DFT results

Formula, Space group, System, Method, Remark, Result, measured
trigonal ordered Mg0.25Zn0.75S, "P3m1, no. 156", "(11-20) surface, t_film = 3.8 Å", DFT (PBEsol), -, calculated energy band gap 3.20 eV, "Mg0.25Zn0.75S (alloy, P63mc): band gap = 3.95 eV (film, 300 K, optical transmission)"
monoclinic Mo2W, "C2/m, no. 12", "(010) surface, t_film = 4.4 Å", vdW-DF2, doubtful: it includes the strain energy of another functional's geometry, surface formation energy 2.50 J/m^2, -
Co2PBr, P-6m2, "(11-20) surface, 9.8 Å film", DFT (PBEsol), -, N(E) within ~0.2 eV of E_F 0.930 states/eV per atom, -
orthorhombic ordered Sn0.125Ge0.875, "Pmm2, no. 25", -, DFT (PBE), -, a 4.147 angstrom; cell length b 13.64 angstrom; c-axis length 7.184 angstrom, -
cubic CoMoSi, "F-43m, no. 216", "(110) surface, t_film = 9.7 Å", RPBE, doubtful, N(E) within ~0.2 eV of E_F 0.576 states/eV per atom, -
trigonal GeBrI, "P3m1, no. 156", "isolated sheet, 3L", rev-vdW-DF2, doubtful, ionization potential (IP) 5.36 eV, -
cubic ordered Al0.75In0.25Sb, "P-43m, no. 215", -, mBJ, -, calculated widest DOS gap near the Fermi level E_F 1.371 eV; calculated HOMO-LUMO gap 1.371 eV, -
RhCoAl2, P4/mmm, -, DFT (r2SCAN), -, N(E) within ~0.4 eV of E_F 0.257 states/eV per atom; degree of spin polarisation around E_F 39.61 %; maximum spin magnetic moment on a single atom 0.577 μ_B, -
sudburyite (palladium monoantimonide), "P6_3/mmc, no. 194", "Pt_Pd, site fraction 1/16", DFT (PBEsol), -, N(E) within ~0.4 eV of E_F 0.470 states/eV per atom, -
Cs4Au7Sn2, R-3m, "Bi substituting for Sn, 1 in 4", DFT (r2SCAN), -, N(E) within ~0.4 eV of E_F 0.288 states/eV per atom, -
monoclinic diarsenic tritelluride, "C2/m, no. 12", "isolated sheet, 2L", PBE+D3(BJ), -, ionization potential (IP) 4.69 eV, -
trigonal Al2Nb3TiC2, "P3m1, no. 156", "Ge_Al (next to 6 Al, 3 Nb and 3 Ti), site fraction 1/8", DFT (PBEsol), -, N(E) within ~0.4 eV of E_F 0.361 states/eV per atom, -
1T-HfSe2, P-3m1, "sheet, 2 layers", PBE+D3(BJ), -, average nearest-neighbor distance 2.672 angstrom; distance between the outermost atomic planes 9.280 angstrom; mean interlayer distance 6.106 angstrom, -
orthorhombic Si3GeSn2, "Imm2, no. 44", -, PET-MAD-S 1.6 (machine-learned potential), without LO-TO splitting, highest phonon wavenumber at q = 0 (without LO–TO splitting) 438 1/cm, -
monoclinic ZrHfS2Se2, "C2/m, no. 12", "isolated sheet, 1-layer", optB86b-vdW, -, calculated minimum vertical band gap 0.554 eV, -
BaPbSr2Sn4O12, I4/mmm, -, DFT (PBE), -, ΔH_f -1.98 eV atom⁻¹, -
GeSiN2O, P21, "(100) surface, 19.2 Å film", DFT (PBEsol), -, average nearest-neighbor distance 1.700 angstrom; height difference between the highest and lowest nuclei in the film 17.77 angstrom; shortest nearest-neighbor distance 1.618 angstrom, -
monoclinic SnTaSe4, "P2/m, no. 10", "isolated sheet, 1-layer", optB88-vdW, -, work function 5.59 eV, -
hexagonal Nb3S4, "P6_3/m, no. 176", -, r2SCAN+SOC, -, N(E) within ~0.4 eV of E_F 0.423 states/eV per atom, -
rhombohedral WTiCP, "R3m, no. 160", "O_P, site fraction 1/7", r2SCAN+SOC, -, N(E) within ~0.4 eV of E_F 0.430 states/eV per atom, -
monoclinic ordered Pt2Ge0.5Si0.5, "C2/m, no. 12", "(010) surface, t_film = 8.0 Å", DFT (r2SCAN), -, work function 5.10 eV, -
HfTi2N3, C2/c, -, MACE-MPA-0 (machine-learned potential), -, cell volume per atom 10.4 Å³/atom, -
InAlN2, I-42d, "(110) surface, 10.0 Å film", PBE+rVV10L, doubtful: it includes the strain energy of another functional's geometry, surface formation energy 1.98 J/m^2, -
monoclinic diphosphorus trisulfide, "C2/m, no. 12", -, r2SCAN+D4, doubtful: the gap is so narrow that the bands may be inverted, hole conductivity effective mass (directional harmonic mean) 0.522 m_0, -